Computed values

[r2SCAN+D4] B11 TiAg: volume = 17.0 Å3/atom; vs lab value: TiAg (P4/mmm): volume = 17.17 Å³/atom (diffraction)
[OFR2] NbF5 (C2/m): volume = 14.0 Å3/atom; vs lab value: volume = 14.72 Å³/atom (diffraction)
[r2SCAN0] Sr2YNbO6 (P21/c): volume = 13.9 Å3/atom; vs lab value: volume = 14.05 Å³/atom (293 K, diffraction)
[HSE06+D3] Li2In2GeSe6 (Cc): volume = 24.4 Å3/atom; vs lab value: volume = 25.68 Å³/atom (296 K, diffraction)
[SCAN] rock-salt cadmium(II) oxide: volume = 13.0 Å3/atom; vs lab value: volume = 12.95 Å³/atom (diffraction)
[r2SCAN+rVV10] PdGa (P213): volume = 14.6 Å3/atom; vs lab value: volume = 14.68 Å³/atom (295 K, diffraction)
[RPBE] rock-salt CrN (Fm-3m): volume = 9.0 Å3/atom; vs lab value: volume = 8.92 Å³/atom (diffraction)
[PBE+D3] hafnium tin carbide MAX phase: volume = 17.1 Å3/atom
[rVV10] GdCd4O(BO3)3 (Cm): volume = 12.4 Å3/atom; vs lab value: volume = 12.04 Å³/atom (293 K, diffraction)
[r2SCAN+D3] LaCuOS (lanthanum copper oxysulfide) (P4/nmm): volume = 16.6 Å3/atom; vs lab value: volume = 17.00 Å³/atom (diffraction)
[MACE-MPA-0 (a learned potential that was trained on PBE), at its own relaxed structure and not DFT's] InCl3 (indium(III) chloride) (C2/m): volume = 32.2 Å3/atom
[HSE06] α-stannous oxide (P4/nmm): volume = 18.3 Å3/atom; vs lab value: volume = 17.48 Å³/atom (diffraction)
[LAK] Tl2Ba2CaCu2O8 (Tl2212) (I4/mmm): volume = 15.4 Å3/atom; vs lab value: volume = 14.52 Å³/atom (diffraction)
[RPBE] YCu (Pm-3m): volume = 21.9 Å3/atom
[PET-OMATPES (a learned potential that was trained on r2SCAN), at its own relaxed structure and not DFT's] rock-salt scandium mononitride (Fm-3m): volume = 11.5 Å3/atom; vs lab value: volume = 10.94 Å³/atom (diffraction)
[PBE0] Zr5Pb3 (P63/mcm): volume = 23.3 Å3/atom; vs lab value: volume = 23.04 Å³/atom (diffraction)
[PBEsol] Bi2Mo2O9 (P21/c): volume = 14.6 Å3/atom; vs lab value: volume = 14.81 Å³/atom (diffraction)
[r2SCAN] KSb (P21/c): volume = 38.5 Å3/atom; vs lab value: volume = 37.39 Å³/atom (diffraction)
[PET-MAD (a learned potential that was trained on r2SCAN), at its own relaxed structure and not DFT's] LaPt (Cmcm): volume = 25.1 Å3/atom
[B3LYP] Mg4Nb2O9 (P-3c1): volume = 10.9 Å3/atom; vs lab value: volume = 10.79 Å³/atom (diffraction)
[PBEsol] AuGa2 (Fm-3m): volume = 18.8 Å3/atom; vs lab value: volume = 18.57 Å³/atom (diffraction)
[r2SCAN+rVV10] B2 TiRu (Pm-3m): volume = 14.3 Å3/atom; vs lab value: volume = 14.42 Å³/atom (diffraction)
[vdW-DF3-opt2] K2ReH9 (potassium nonahydridorhenate(VII)) (P-62m): volume = 11.6 Å3/atom; vs lab value: volume = 12.30 Å³/atom (diffraction)
[r2SCAN+D4] 1T-VSe2 (P-3m1): volume = 20.8 Å3/atom
[HSE06] ScAg2 (I4/mmm): volume = 18.9 Å3/atom
[PBE0] mullite-type BiMn2O5: volume = 11.6 Å3/atom; vs lab value: volume = 11.59 Å³/atom (diffraction)
[vdW-DF2] rutile NiF2 (P42/mnm): volume = 12.0 Å3/atom; vs lab value: volume = 11.11 Å³/atom (diffraction)
[HSEsol] C (carbon) (Fd-3m): volume = 5.5 Å3/atom; vs lab value: volume = 5.67 Å³/atom (313 K, diffraction)
[vdW-DF2] Cs2CdSn3Se8 (P212121): volume = 37.9 Å3/atom; vs lab value: volume = 33.44 Å³/atom (293 K, diffraction)
[r2SCANh] CrB-type yttrium monosilicide: volume = 21.6 Å3/atom
[LDA] baddeleyite (zirconium dioxide): volume = 11.3 Å3/atom; vs lab value: volume = 11.72 Å³/atom (diffraction)
[PET-OMATPES (a learned potential that was trained on r2SCAN), at its own relaxed structure and not DFT's] B2 ScAg: volume = 20.0 Å3/atom; vs lab value: volume = 19.86 Å³/atom (diffraction)